Formula	Space group	System	Functional	Result	experimental value
zinc-blende CdTe	F-43m	+1.5% biaxial strain in the (001) plane, other dimensions held	DFT (LDA)	energy relative to the unstrained cell 4.392 meV/atom; mean in-plane stress, positive in tension 1.350 GPa	-
ordered Mg₀.₂Zn₀.₈O	P3m1	+3% strain along the [1-100] axis, no transverse cell relaxation	DFT-PBEsol	mean electron effective mass 0.18 m_e	-
ZrGeO₄	P-4m2	-	GW (G0W0@PBE)	calculated band gap 1.8 eV	-
SnS₂	Fd-3m	-	DFT-PBEsol	volume 24 Å³/atom	-
rock-salt HfN	Fm-3m	-	DFT-PBEsol	elastic constant C44 120.5 GPa; Poisson's ratio (Hill average) 0.260; longitudinal speed of sound in a polycrystal 6.075 km/s; transverse speed of sound in a polycrystal 3.458 km/s; elastic Debye temperature 507.8 K	C44 = 150 GPa (295 K, neutron scattering), Poisson's ratio = 0.25 (cubic), Debye temperature = 421 K (calorimetric)
In3Ga3As5Sb	Pm	+1.5% shear strain between [001] and [010]	SevenNet-0 (machine-learned potential)	energy relative to the unstrained cell 0.331 meV/atom; shear stress 0.255 GPa	-
ordered AlP₀.₅As₀.₅	P-4m2	shear strain of +1.8% between the [100] and [001] directions	GFN1-xTB (tight binding)	lowest optical phonon at the zone centre (negative if imaginary) 86.13 cm⁻¹	-
Ta₂O₅	Cm	shear strain of +1.5% between the [001] and [010] directions	HSE06@PBE	calculated band gap 5.1 eV	unstrained Ta2O5 (phase not stated): band gap = 3.85 eV (crystalline)